Task: estimate the HSE06@PBE result for a sheet of Sn2S3Se (remark: doubtful).
Answer: VBM depth below vacuum 6.68 eV

Task: estimate the r²SCAN result for BaIr2P2 (I4/mmm).
Answer: density of states within about 0.2 eV of the Fermi energy 0.487 states/eV per atom

Task: estimate the PBEsol result for Pb2TiSnO6 (P4/mmm).
Answer: formation energy per atom -1.92 eV per atom

Q: What does LDA give for chromium orthoniobate (CrNbO4) (I-4m2) ((001) biaxial strain, ε = +3%)?
A: The density of states within about 0.2 eV of the Fermi energy is 0.096 states/eV per atom, the spin polarization near the Fermi level is 66.10 % and the highest spin moment of any atom is 2.719 Bohr magnetons.

Task: estimate the MACE-MPA-0 (machine-learned potential) result for FePtNi6 (P4/mmm).
Answer: Voigt–Reuss–Hill shear modulus 93.76 GPa, isotropic Young's modulus in the Voigt–Reuss–Hill (VRH) scheme 245.1 GPa, stiffness matrix element C11 290.4 GPa, stiffness matrix element C12 176.6 GPa, stiffness matrix element C13 171.2 GPa and stiffness matrix element C33 288.7 GPa

Task: estimate the PET-MAD-S 1.6 (machine-learned potential) result for Zr5Al2C3 (R-3m) (+1% biaxial strain in the (0001) plane, other dimensions held).
Answer: strain-induced change in total energy 3.613 meV atom⁻¹ and mean in-plane stress σ∥ (positive = tensile) 3.409 GPa

Task: estimate the PET-OMAD-S+D3(BJ) (machine-learned potential) result for Na2LuAgI6 (Fm-3m).
Answer: V/N 38.0 Å³ per atom

Q: What does PBE give for SrPd2Sb2 (P4/nmm)?
A: The formation energy per atom is -0.76 eV per atom.

Task: estimate the B3LYP result for Sn4S5Se3 (P3m1) ((0001) biaxial strain, ε = -1.5%).
Answer: calculated band gap 1.20 eV
As measured, unstrained SnS1.25Se0.75 (alloy, P-3m1) has an optical gap of 1.71 eV (300 K, piezoreflectance).

Q: What does PBE give for a sheet of VSn2S6 (biaxial strain ε∥ = +2%) (remark: doubtful)?
A: The E_vac − EF is 5.95 eV.

Q: What does LDA give for a sheet of TiVS4?
A: The total magnetic moment per atom is 0.06 μB/atom.

Task: estimate the r2SCAN+D3(BJ) result for TiSiP2I2 (Pm) (at 0.5 gigapascals).
Answer: lattice parameter along the a axis 6.386 Å, b 3.553 Å, c-axis length 6.775 Å, volumetric mass density 4.233 g/cm³, average nearest-neighbor distance 2.454 Å and shortest Ti–neighbor distance in the first coordination shell 2.447 Å